Computed values

akimotoite (magnesium metasilicate) | r²SCAN0 | net magnetic moment: 0.0 μB/atom
NaCu6As3 (P-31m) | r²SCAN | volume: 18 Å³/atom
K2NaBP2 (C2/m, #12) | r²SCAN | formation energy: -0.5 eV/atom
BPH3F5 (P2_1/m, #11) | r²SCAN+D4 | volume: 11 Å³/atom
UMnB4 (Pbam, #55) | r²SCAN | density: 9.43 g/cm³ | energy above competing phases: 11 meV/atom | cohesive energy: 6.13 eV/atom | states at Fermi level: 0.45 per eV per atom
Li6NI2Br (Fm-3m) | r²SCAN | density: 3.27 g/cm³ | energy above competing phases: 18 meV/atom | cohesive energy: 2.89 eV/atom
silver selenide (Pnma, #62) | HSE06 | calculated least direct gap: 0.32 eV; vs measured: Ag2Se (β, orthorhombic, P212121): band gap = 0.15 eV (bulk)
spinel LiCrGeO4 (Imma, #74), element: Li | r²SCAN | mean binding energy of the Li: 4.86 eV per atom | mean voltage for removing all the Li: 4.86 V | swelling with the Li, against the emptied crystal: 3.7 % | energy above rivals with all the Li removed: 241 meV per atom | mean voltage of taking out all its Li: 4.86 V
LiMnAs (P4/nmm, #129), transition: Néel | r²SCAN linear response | Curie-Weiss temperature by linear response: -3090 K
CuBeS2 (I-42d, #122) | r²SCAN+rVV10 (remark: the magnetic order is undecided) | largest atomic moment: 0.18 μB | magnetisation: 0.07 T | size of the spin polarisation at Fermi level: 6 % | lead of parallel spins over the best other order: 3 meV per magnetic atom
Rb3IrBr6 (P21/c) | r²SCAN+rVV10 | bulk modulus: 18 GPa
layered Li2MnO3 (C2/m, #12), double counting: following, kelvin: 600 | PBEsol+DMFT at 600 K | magnetic ions' share of the states at the poorer edge of the gap by DMFT, taken as 0 if there is no gap or a wide band sets it: 62 % | mean lasting moment of the Mn atoms by DMFT: 2.9 μB
BaLaRu2O6 (Cmmm, #65) | r²SCAN (remark: the magnetic order is undecided) | net magnetic moment: 0.3 μB/atom
Li2NbO2F (P6_3/mmc, #194) | r²SCAN, fully quasi-harmonic | mean linear thermal expansion at 300 K in the full quasi-harmonic approximation by r2SCAN: 17.4 10⁻⁶/K
La3Ni4Zn4 (Immm, #71) | PBE | formation energy: -0.4 eV/atom
FeMoCl6 (R3) | r²SCAN+U+rVV10 | calculated least direct gap: 1.70 eV
TlSe-type In0.5Ga0.5Te (I4/mcm, #140) | PBE | net magnetic moment: 0.0 μB/atom
CsMnO2 (I-42d, #122) | r²SCAN | formation energy: -1.8 eV/atom
LiTiVO4 (P4_122, #91) | r²SCAN | net magnetic moment: 0.0 μB/atom
ferroelectric KDP (potassium dihydrogen phosphate) | DD-r²SCANH | calculated band gap: 10.4 eV; vs measured: KH2PO4 (I-42d): band gap = 6.95 eV (298 K)
LaCdAsO (P4/nmm, #129) | r²SCAN+rVV10 | net magnetic moment: 0.0 μB/atom
Fe4GeN5 (I-4, #82) | r²SCAN | density: 5.46 g/cm³ | energy above competing phases: 15 meV/atom | cohesive energy: 4.78 eV/atom
Tl5Tm2Bi3Te10 (C2/m, #12) | r²SCAN+rVV10 (remark: 4f levels left out) | calculated band gap: 1.0 eV
calcium sulfate (Cmce, #64) | r²SCAN | volume: 12 Å³/atom; vs measured: CaSO4 (Cmcm): volume = 12.72 Å³/atom (diffraction)
PdGeI4 (I4/mcm, #140) | rev-vdW-DF2 | density: 5.82 g/cm³ | energy above competing phases: 166 meV/atom
potassium pentazolate (Cmcm, #63) | r²SCAN | net magnetic moment: 0.0 μB/atom
YFe2Co2 (I4/mmm, #139) | PBE | density: 7.00 g/cm³ | energy above competing phases: 46 meV/atom | cohesive energy: 4.89 eV/atom | states at Fermi level: 0.70 per eV per atom
PbFeU6O16 (Immm, #71) | r²SCAN+U+rVV10 (remark: the magnetic order is undecided) | net magnetic moment: 0.5 μB/atom
ZnCo(SeO3)2 (P2_1, #4) | r²SCAN+U | net magnetic moment: 0.0 μB/atom
Rb2Pt3Te4 (Fmmm, #69) | HSE06 | calculated least direct gap: 1.62 eV
Rb2TlInH4 (Amm2, #38) | r²SCAN | electronic permittivity by r2SCAN: 7.21
AgGaSeS (P3_2, #145) | PBE | net magnetic moment: 0.0 μB/atom